Task: estimate the DFT-PBEsol result for Ga2NP in P3m1, trigonal.
Answer: density of states within about 0.2 eV of the Fermi level 0.086 states/eV per atom

Task: estimate the SevenNet-0 (machine-learned potential) result for Sn2Pb2Au in Aea2, orthorhombic (remark: doubtful: it relaxed to a cell whose proportions differ from the given one's by over 8%).
Answer: formation energy -0.09 eV per atom

Task: estimate the DFT (r2SCAN) result for K3PdNiO4 in Cmcm.
Answer: largest spin moment on one atom 0.610 μB

Task: estimate the MACE-MPA-0 (machine-learned potential) result for NbGaC2 in P63mc, hexagonal (+3% biaxial (11-20) strain at constant perpendicular cell length) (remark: doubtful: it relaxed to a cell whose proportions differ from the given one's by over 8%).
Answer: energy relative to the unstrained cell 23.43 meV/atom and mean in-plane stress, positive in tension 9.263 GPa

Task: estimate the DFT-PBEsol result for Cu2TaNbO6 in R3 (at 6 GPa).
Answer: lattice constant a 5.124 Å, lattice constant c 14.05 Å, density 7.749 g/cm³, mean distance to the nearest neighbour 1.950 Å and mean distance from the Cu site to its 6 nearest neighbours 2.389 Å

Q: What does PBE+U give for Ni4CaSrO8 in Pmmn, orthorhombic?
A: The volume is 12.1 Å³ per atom.

Q: What does DFT-PBEsol give for TaP (tantalum monophosphide) in I41md, tetragonal?
A: The lowest optical phonon at the zone centre (negative if imaginary) is 141.6 cm⁻¹.

Q: What does DFT-PBE give for cubic niobium stannide?
A: The volume is 18.8 Å³ per atom.
In the lab, it shows a volume of 18.33 Å³/atom (diffraction).

Q: What does PBE+D3(BJ) give for CdSnO2 in Cm, monoclinic?
A: The volume is 18.8 Å³ per atom.

Q: What does DFT-PBEsol give for Sr2Hg4CdSn in R-3m?
A: The density is 9.831 g/cm³, the mean distance to the nearest neighbour is 3.143 Å, the lattice constant a is 5.267 Å, the lattice constant c is 25.49 Å and the mean distance from the Sn site to its 14 nearest neighbours is 3.440 Å.

Q: What does DFT-PBEsol give for cinnabar (mercuric sulfide) in P3221, trigonal?
A: The volume is 23.2 Å³ per atom.
When HgS (P3221) is measured, the volume is 23.55 Å³/atom (diffraction).

Task: estimate the r2SCAN+D4 result for rhombohedral elemental antimony in R-3m, rhombohedral (biaxially strained by +0.5% in the (0001) plane) (remark: doubtful: the k-mesh, or the interpolation on it, may be too coarse).
Answer: density of states within about 0.2 eV of the Fermi level 0.066 states/eV per atom

Q: What does rSCAN give for Sn2CS in P63/mmc, hexagonal?
A: The density of states within about 0.2 eV of the Fermi level is 0.295 states/eV per atom.

Task: estimate the DFT-PBE result for In2PSb in R-3m, rhombohedral.
Answer: formation energy 0.02 eV per atom

Q: What does PET-OMat-S (machine-learned potential) give for NbTaC2 in P4/mmm, tetragonal (+1.5% strain along the [110] axis, no transverse cell relaxation)?
A: The lowest optical phonon at the zone centre (negative if imaginary) is 157.2 cm⁻¹.

Task: estimate the DFT-PBEsol result for AlCo2Ta in P4/mmm, tetragonal (antiferromagnetic order between adjacent (110) planes).
Answer: density of states within about 0.4 eV of the Fermi level 0.936 states/eV per atom, largest spin moment on one atom 0.000 μB and energy relative to the ferromagnetic start -5.83 meV per Co atom
When AlCo2Ta (Fm-3m) is measured, the ordered moment is 0.75 μB (for Co).